Computed values

Measurements on Nb (Im-3m) find a volume of 18.56 Å³/atom (diffraction). With RPBE, we obtain for Nb (Im-3m) a cell volume per atom of 18.4 A^3/atom.

With r2SCAN+rVV10, we obtain for the reaction Sr-O + H2 → Sr-H + H-O of one molecule with one Sr-O bond in vitreous SrTiO3 (at one 2.48 Å bond picked as typical, with the attacked Sr bonded to 6 O, and the leaving O to 1 Ti and 3 Sr at angles of 99°, 110° and 149° to the bond, with the molecule beside it, before it reacts) (remark: a learned potential made the glass; other bonds change too) a Sr(attacked)–O(leaving) distance of 2.50 Å, a Sr···H separation of the attacked centre and the guest molecule's attacking atom of 2.79 Å, a distance of the transferred hydrogen from the incoming molecule's attacking hydrogen of 0.75 Å and a separation between the departing oxygen and the hydrogen being transferred of 3.12 Å.

Calculations on the reaction NH3* + Cl* → NH2* + HCl* on Ir(111) precovered with 7.8 Cl per nm² (1.03 nm² cell) with r2SCAN+rVV10//rev-vdW-DF2 (remark: not checked against measurements; the layer rearranges into a higher form than its reference, and a lower one may exist; the search may have missed a lower arrangement of the layer) yield a reaction energy with each species adsorbed separately of 1.59 eV.

Calculations on Al on Zr's site next to W on Hf's site in HfZrO4 (Pc) (polar orthorhombic phase, Hf and Zr in alternate (001) planes, charge +2, spin 1/2, about C1 symmetry, nucleus: Zr with 7 O at 2.05 to 2.53 Å, 2.53 Å from the atom with the most spin) with PBEsol on HSE06 geometries (remark: the isotropic part lacks core polarization) yield an axial hyperfine parameter b of ⁹¹Zr (defined by A∥ = a + 2b) of -0.75 MHz.

Calculations on the reaction Mg-O-H* + AlMe3 → Mg-O-AlMe2* + CH4 (next cycle's ligand exchange; following O-H* + MgCp2 → O-Mg(C5H5)* + CpH and then O-Mg(C5H5)* + H2O → O-Mg(OH)* + CpH; the grafted Mg is bonded to two O and one OH of the surface) on α-cristobalite SiO2(101) with a single-silanol density of 4.9 nm⁻² (1.63 nm² cell) with r2SCAN+rVV10 (remark: includes a rearrangement of the surface; other bonds change too; the reference surface relaxed to a lower form; the starting fragment isn't quite the equation's; the surface rearranged as it relaxed) yield a change in zero-point energy upon adsorption, before any reaction of -0.01 eV.

Calculations on the first transition state in the aqueous cleavage of the Si-O bond of SiF3-OAl(OH)3⁻ (a cluster model of a silicate of Al) by HF2⁻ (3 further explicit waters, etchant at 1 mol/L, associative path; at this point: Si-F forms) with B3LYP-D4/C-PCM (remark: continuum solvation is poor at so high a charge) yield a r(Si–O_leaving) of 1.570 Å, a magnitude of the unstable-mode frequency of 87 cm^-1, a forming Si–F bond distance of 2.477 Å and an angle between the incoming and leaving groups at the reaction center of 83 °.

Calculations on an In atom (bonded to 6 O; to 5 O without the defect; 3.15 Å from the defect) at interstitial H (charge -1; as a hydroxyl; nearest metals Zn at 2.3 Å, In at 2.4 Å, In at 2.5 Å, In at 3.0 Å and In at 3.2 Å) in amorphous phase of In-Ga-Zn-O with 3:1:1 cation stoichiometry with r2SCAN (remark: not checked against measurements; a learned potential made the glass; it may ionize in a larger cell; metals trap two of the electrons, and in HSE06 such forms are almost never as stable as charge +1; without the cell's charged background, about 0.2 eV higher per unit of positive charge; with the core hole its sign may differ) yield an In 1s binding energy shift in the initial-state approximation, relative to the In mean in the pristine film of -0.16 eV and a ΔEB(In 1s, initial state) with respect to the same site in the defect-free cell of -0.06 eV.

With HSE06 on r2SCAN geometries, we obtain for the B PKA in BN (hexagonal BN structure, bonded to 3 N, 192-atom cell at 0 K, at r2SCAN+rVV10's lattice, kicked along [-0.46 -0.54 1 -0.4], 46° from pointing at a bonded neighbour, on a line that passes 1.0 Å from the N atom 1.0 Å ahead, one trajectory after a recoil of 24.8 eV) (remark: not checked against measurements) a stored defect energy after relaxation of 13.16 eV.

With r2SCAN, we obtain for an O atom (bonded to 1 Ga and 2 Zn; 3.56 Å from the defect) at interstitial H (charge -1; as a hydroxyl; nearest metals Ga at 2.4 Å, Zn at 2.4 Å, Zn at 2.5 Å, Zn at 2.6 Å and Zn at 2.7 Å) in gallium zinc oxide (amorphous, 1 Ga per 2 Zn) (remark: not checked against measurements; a learned potential made the glass; metals trap two of the electrons, and in HSE06 such forms are almost never as stable as charge +1; without the cell's charged background, about 0.2 eV higher per unit of positive charge; with the core hole its sign may differ) an O 1s binding energy shift in the initial-state approximation, relative to the O mean in the pristine film of -0.10 eV and a ΔEB(O 1s, initial state) with respect to the same site in the defect-free cell of -0.39 eV.

Calculations on an O atom (bonded to 1 In and 3 Zn; 3.46 Å from the defect) at an O vacancy (charge +2; the missing O was bonded to 4 Zn; nearest metals Zn at 1.7 Å, Zn at 2.4 Å, Zn at 2.7 Å, Zn at 2.9 Å and In at 3.1 Å) in indium zinc oxide (amorphous, 1 In per 5 Zn) with r2SCAN (remark: such values missed their lab check; a learned potential made the glass; includes a lasting rearrangement of the glass) yield a ¹⁷O quadrupolar coupling constant C_Q of -2.45 MHz and a ηQ of 0.58.

Calculations on cleavage of the In-O bond of an In(OH)2(H2O)-OSn(OH)3 model cluster (oxide of In, Ga, Zn or Sn, e.g. IGZO, ITO) by the anion HF2⁻ in water (3 further explicit waters, etchant at 1 mol/L, a path on which the metal first binds the new group) with ωB97M-V/C-PCM//B3LYP-D4 (remark: this method missed its lab check; the metal has fewer neighbors than in many solids, so may react far more easily than its film; the metal may hold too few waters; ωB97M-V's barriers on metals are below measured ones; forms with a further bridge, which can be much lower, were left out) yield a ΔG‡ at 25 °C (maximum rise in G from the reactants or any prior minimum) of 59.0 kJ mol⁻¹ and a log10 of the pseudo-first-order Eyring rate constant per bond in s⁻¹ at 25 °C and 1 mol/L etchant of 2.5.

With ωB97M-V/SMD//B3LYP-D4, we obtain for the third transition state in the aqueous cleavage of the Si-Ge bond of Si(OH)3-Ge(GeH3)3 (a cluster model of SiGe) by HF (3 further explicit waters, etchant at 1 mol/L, associative path; at this point: H transfer) an IAO charge on the central Si atom of 2.01 e and an IAO charge on the leaving Ge of -0.29 e.

Calculations on the reaction Zn-O + NH3 → Zn-NH2 + H-O of one molecule with one Zn-O bond in vitreous InGaZnO4 (at one 1.97 Å bond picked as typical, with the attacked Zn bonded to 5 O, and the leaving O to 1 Ga, 1 Zn and 1 In at angles of 99° and 126° to the bond) with rev-vdW-DF2 on r2SCAN+rVV10 geometries (remark: not checked against measurements; a learned potential made the glass; other bonds change too; the search is unsure in glasses with a metal) yield an energy of the pre-reaction complex relative to the gas-phase molecule and the bare glass of 1.11 eV.

With HSE06-D3(BJ) on r2SCAN+rVV10 geometries, we obtain for one Cl atom on free-standing monolayer 1H-WSe2 with two Se vacancies, one in each face and as close as they can be (remark: barely checked against measurements) a binding energy at the most stable site (relative to the free atom, positive if bound) of 3.58 eV, a ΔE relative to ½ Cl2, deepest site of -2.26 eV and a change in adsorption energy from the pristine sheet to the deepest site, negative if more strongly bound of -2.65 eV.

With HSE06, we obtain for a dangling bond on an As atom bonded to two Ga and one As, near the interface of Al2O3 deposited on the As-terminated GaAs(001) surface (1.2 Å into the GaAs from interface 1, the upper As-terminated (001) face of GaAs against Al2O3, total charge 0, reaction: As• + HF → As-F + H) (remark: one path at one site in one model; the dangling bond's spin starts on another atom; the released atom ends up bonded, not free; an end point may not be fully relaxed; the path dips below its start; not checked against measurements) an EIS relative to neutral DB + HF(g) of -0.24 eV.

Calculations on an O atom (bonded to 4 Zn at 1.94 to 2.16 Å) in gallium zinc oxide (amorphous, 1 Ga per 5 Zn) (defect-free, quenched sample 6) with HSE06 on r2SCAN geometries (remark: such values missed their lab check; a learned potential made the glass) yield a ¹⁷O quadrupolar coupling constant C_Q of 3.72 MHz.

Calculations on the etch step (*N)3SiF + HCl(g) → (*N)2SiClF + *NH (HCl breaking the Si-N back bond) on β-Si3N4(10-10) with 4.5 NH2 and 4.5 NH per nm² (1.32 nm² cell) with r2SCAN+rVV10 (remark: charges from the smooth valence density) yield an overall Bader (AIM) charge on the atoms of gas-phase origin with the products adsorbed on the surface of -0.32 e.

Calculations on zb-Zn0.67Mg0.33O:Sn with Sn on 4.17% of cation sites and compensating cation vacancies on 4.17% (stress-free, one quasi-random Zn28Mg16Sn2O48 cell) with r2SCAN+rVV10 yield a volume/cation of 23.83 Å³.

Calculations on the (Al_Mg–Ti_Mg) defect complex in rock-salt MgO (charge 0, spin 3/2, about C2v symmetry, nucleus: Ti with 6 O at 2.23 to 2.24 Å, part of the defect and with the most spin) with DD-PBE0 on HSE06 geometries (remark: transition-metal guests' couplings missed their lab check; the orbital term is left out, and may be large) yield an axial component of the ⁴⁷Ti hyperfine tensor, (A∥ − a_iso)/2 of -0.65 MHz.

Calculations on H3O⁺-assisted cleavage of the Ge–Si bond by HF in water for the GeH(OH)2-SiH3 cluster model of SiGe (3 further explicit waters, etchant at 1 mol/L, its parts already together, an alternative to the lowest path found, associative path) with PBE0-D3(BJ)/SMD//B3LYP-D4 (remark: this method missed its lab check; ωB97M-V's barriers for Ge and SiGe are far above those from measured etch rates) yield a ΔG‡ at 25 °C (maximum rise in G from the reactants or any prior minimum) of 178.4 kJ mol⁻¹.

Calculations on the point defect Co_Ge in diamond-cubic Ge (at the measured lattice, charge -1, spin 1, about C3v symmetry, nucleus: Ge with 1 Co at 2.36 Å and 3 Ge at 2.43 to 2.47 Å, 2.36 Å from the atom with the most spin, mean of 3 alike) with HSE06 (remark: sensitive to the k-mesh; the isotropic part lacks core polarization) yield a smallest-magnitude principal value of the ⁷³Ge hyperfine tensor of -9.09 MHz, a ⁷³Ge hyperfine principal value A2 (ordered by magnitude) of -11.3 MHz and a principal component of A(⁷³Ge) with the largest absolute value of -11.4 MHz.

With HSE06 (partly with r2SCAN force constants) + T-matrix and Boltzmann transport, we obtain for the point defect N_i in 4H-SiC (4H polytype, charge -1, no free-carrier scattering, averaged over directions) (remark: the same calculation in r2SCAN missed its lab check on dopants that give free carriers; the defect's scattering is probably a little low; rough, as it's largely extrapolated to long waves; from a small supercell, whose images affect the defect strongly) a κph (T = 300 K, n_def = 1 × 10²¹ cm⁻³) of 62.8 W/mK.

With r2SCAN+rVV10, we obtain for the reaction N-H* + SiCl4 → N-SiCl3* + HCl (first ligand exchange) on AlN(10-10) surface with every top-layer Al capped by one NH2 and every top-layer N capped by one H (0.93 nm² cell) (remark: this method missed its lab check on barriers; the saddle may be that of another motion) an energy barrier measured from the adsorbed state of 0.55 eV, a relative energy of the transition state (zero = separated reactants) of -0.47 eV, a ΔE‡_rev (referenced to an intermediate) of 0.52 eV and an Ea,overall incl. desorption (largest energy increase from any state to a later one) of 0.84 eV.

Calculations on the formation of CH2CH2I* and H* from CH3CH2I* on the Rh(111) slab with Cp preadsorbed at a surface density of 1.9 nm⁻² (1.57 nm² cell) with RPBE//rev-vdW-DF2 (remark: only an estimate, as no saddle converged; further bonds break past the saddle; the reactant is unbound in this method, so this means little) yield an ETS − EIS, with the adsorbed reactant as initial state of 1.09 eV.